Computed values

Task: estimate the rMS-RPBEl result for Mo3Pt3Co2 (space group Pmm2).
Answer: electronic DOS in a window of about ±0.2 eV centered on the Fermi energy 0.795 states/eV per atom, DOS spin polarization near E_F -15.07 % and largest atomic spin magnetic moment 1.706 Bohr magnetons

Q: What does rev-vdW-DF2 give for VZrS2Se2 (space group C2/m)?
A: The electronic DOS in a window of about ±0.2 eV centered on the Fermi energy is 0.558 states/eV per atom, the DOS spin polarization near E_F is 70.43 % and the largest atomic spin magnetic moment is 1.032 Bohr magnetons.

Measurements on Ni (Fm-3m) find an ordered moment of 0.62 μB (for Ni, neutron scattering).
Task: estimate the LDA result for hcp Ni (space group P6_3/mmc).
Answer: electronic DOS in a window of about ±0.2 eV centered on the Fermi energy 1.911 states/eV per atom, DOS spin polarization near E_F -82.39 % and largest atomic spin magnetic moment 0.643 Bohr magnetons

Q: What does WC give for Rb3N (space group Pm-3m)?
A: The electronic DOS in a window of about ±0.2 eV centered on the Fermi energy is 1.395 states/eV per atom, the average Fermi velocity is 1.767 10⁵ m/s, the VRH shear modulus G is 4.78 GPa, the C12 is 7.89 GPa and the C44 is 4.45 GPa.

Task: estimate the GGA-PBEsol result for NbCoCu4 (space group F-43m).
Answer: electronic DOS in a window of about ±0.2 eV centered on the Fermi energy 0.426 states/eV per atom, VRH shear modulus G 77.81 GPa, isotropic Young's modulus in the Voigt–Reuss–Hill (VRH) scheme 206.5 GPa, C11 322.6 GPa, C12 137.7 GPa and C44 69.32 GPa

Task: estimate the LDA result for MnAl6Ge2 (space group P-62m) (lattice parameters set to MnAl6Sn2 values).
Answer: electronic DOS in a window of about ±0.2 eV centered on the Fermi energy 0.355 states/eV per atom, DOS spin polarization near E_F 8.35 %, largest atomic spin magnetic moment 0.533 Bohr magnetons, E_MAE (easy axis > 0) 0.001 meV atom⁻¹, MCA energy density (+ easy axis, − easy plane) 0.011 MJ/m³ and orbital magnetic moment μ_L of the most magnetic species 0.004 Bohr magnetons

In the lab, unstrained Mn2N (orthorhombic, Pbcn) shows an ordered moment of 1.6 μB (for Mn, 120 K).
Q: What does r²SCAN give for Mn2N (space group Pnnm) ((001)-plane biaxial strain: -1%)?
A: The electronic DOS in a window of about ±0.2 eV centered on the Fermi energy is 0.391 states/eV per atom, the DOS spin polarization near E_F is 8.13 %, the largest atomic spin magnetic moment is 2.632 Bohr magnetons, the strain energy per atom is 3.203 meV atom⁻¹ and the direction-averaged in-plane stress σ_ip (positive for tension) is -4.917 GPa.

Q: What does vdW-DF-C09 give for Y4CuAuZn2 (space group Pmm2) (lattice parameters set to Y4CdAuZn2 values)?
A: The electronic DOS in a window of about ±0.2 eV centered on the Fermi energy is 0.732 states/eV per atom.